Within r²SCAN+rVV10, substitutional Zn on the Cu site (site 1 of 2) in PdNi₄Cu₃ (P2/c, No. 13) (1 in every 12 substituted) is found to have a density of states within about 0.4 eV of the Fermi energy of 0.864 states/eV per atom, an electron spin polarization in an energy window around EF of -61.39 %, a total spin magnetic moment of the cell of 10.69 Bohr magnetons and a maximum local spin moment of 0.735 Bohr magnetons.
Pt₂Si₃ (P6₃/mmc, No. 194) was studied in LDA, where its density of states within about 0.4 eV of the Fermi energy equals 0.286 states/eV per atom.
Substitutional Li on the Zn site in Ir₃CuZn₄ (I4/mmm, No. 139) (doped with 6.25% lithium) was studied in HSE06, where its density of states within about 0.4 eV of the Fermi energy equals 0.296 states/eV per atom.
Co₅Ni₃Si₄ (Pm, No. 6) was studied in LDA, where its density of states within about 0.4 eV of the Fermi energy equals 0.836 states/eV per atom.
Lu₈C₃N (R-3m, No. 166) was studied in r²SCAN+SOC, where its density of states within about 0.4 eV of the Fermi energy equals 0.492 states/eV per atom.
Within optPBE-vdW, Li substituting for Zn in Sc4Zn (I4/mmm) (1 in 5) is found to have a density of states within about 0.4 eV of the Fermi energy of 1.548 states/eV per atom.
Within MS-PBEl, neutral P on the Cu site (site 2 of 2) in ordered ZrCuGe₀.₅Si₀.₅P (P-4m2, No. 115) (simulation box of 32 atoms) is found to have a density of states within about 0.4 eV of the Fermi energy of 0.263 states/eV per atom.
Within GAM, Se substituting for O (4-fold site) in orthorhombic LaTiO3 (Pnma) (1 in 24) is found to have a density of states within about 0.4 eV of the Fermi energy of 0.860 states/eV per atom.
Within PBEsol, CaFeIrP₂ (I-4m2, No. 119) is found to have a density of states within about 0.4 eV of the Fermi energy of 0.442 states/eV per atom.
Within SCAN+rVV10, substitutional As on the Si site in CaCo₂SiGe (I4mm, No. 107) (1 in every 5 substituted) is found to have a density of states within about 0.4 eV of the Fermi energy of 0.434 states/eV per atom.
Within HSE06, Au₈MgIn₁₅ (F-43m, No. 216) (remark: doubtful) is found to have a density of states within about 0.4 eV of the Fermi energy of 0.270 states/eV per atom.
Within HSE06, Al substituting for Sn in La4Sn3 (I-43d) (1 in 12) is found to have a density of states within about 0.4 eV of the Fermi energy of 0.423 states/eV per atom.
A neutral interstitial O atom in TaPt₂S₃Se₃ (P3m1, No. 156) (simulation box of 36 atoms) was studied in HSE06+D3(BJ), where its density of states within about 0.4 eV of the Fermi energy equals 0.098 states/eV per atom.
Substitutional Hg on the Zn site in Mg₃Pt₃Zn₂ (P6₃/mcm, No. 193) (1 in every 8 substituted) was studied in HSE06, where its density of states within about 0.4 eV of the Fermi energy equals 0.289 states/eV per atom.
Within r2SCAN, LaScGa₂ (Fm-3m, No. 225) is found to have a density of states within about 0.4 eV of the Fermi energy of 0.508 states/eV per atom.
Within PBEsol, neutral W on the Ti site in HfWTi₂O₈ (C2/m, No. 12) (simulation box of 36 atoms) (remark: doubtful: it relaxed to a cell whose proportions differ from the given one's by over 8%) is found to have a density of states within about 0.4 eV of the Fermi energy of 0.525 states/eV per atom, a total spin magnetic moment of the cell of 0.000 Bohr magnetons and a maximum local spin moment of 0.000 Bohr magnetons.
Within r2SCAN, substitutional Sb on the Si site (next to 4 Hf and 4 Si) in hafnium disilicide (C2/c, No. 15) (1 in every 20 substituted) is found to have a density of states within about 0.4 eV of the Fermi energy of 0.285 states/eV per atom.
MgHf₅Ir₆ (Immm, No. 71) was studied in PBEsol, where its density of states within about 0.4 eV of the Fermi energy equals 0.573 states/eV per atom, its Voigt–Reuss–Hill shear modulus equals 79.86 GPa, its VRH-averaged elastic modulus E equals 211.5 GPa, its isotropic Poisson ratio (VRH) equals 0.324, its polycrystalline longitudinal sound velocity equals 4.225 km/s and its S-wave velocity of the polycrystalline material equals 2.155 km/s.
Within r²SCAN+rVV10, neutral Zr on the Pd site in ZrIrPdAl (F-43m, No. 216) (simulation box of 32 atoms) is found to have a density of states within about 0.4 eV of the Fermi energy of 0.579 states/eV per atom.
Within HSE06+D3(BJ), a neutral vacancy on the Se sublattice (6-fold site) in Sb₃Se₄ (R-3m, No. 166) (simulation box of 49 atoms) is found to have a density of states within about 0.4 eV of the Fermi energy of 0.205 states/eV per atom.
Within HSE12s, substitutional Au on the Hg site in Na₃HgF₆ (R3, No. 146) (1 in every 4 substituted) (remark: doubtful: the average over energy may be far from the value at the Fermi level itself, and can even change the other way) is found to have a density of states within about 0.4 eV of the Fermi energy of 0.331 states/eV per atom.
Within r2SCAN, ScMn₆Sn₆ (P6/mmm, No. 191) is found to have a density of states within about 0.4 eV of the Fermi energy of 0.684 states/eV per atom, an electron spin polarization in an energy window around EF of -44.10 % and a maximum local spin moment of 3.699 Bohr magnetons. As measured, ScMn6Sn6 (P6/mmm) has an ordered moment of 2.15 μB (powder, for Mn, 2 K, neutron diffraction).
Substitutional Pd on the Cu site (4-fold site) in La₂Cu₃AuAs₄ (C222, No. 21) (1 in every 9 substituted) was studied in r²SCAN+rVV10, where its density of states within about 0.4 eV of the Fermi energy equals 0.216 states/eV per atom.
Substitutional Zr on the Ta site in TaAl₂ (Pnma, No. 62) (1 in every 8 substituted) was studied in HSE06, where its density of states within about 0.4 eV of the Fermi energy equals 0.302 states/eV per atom.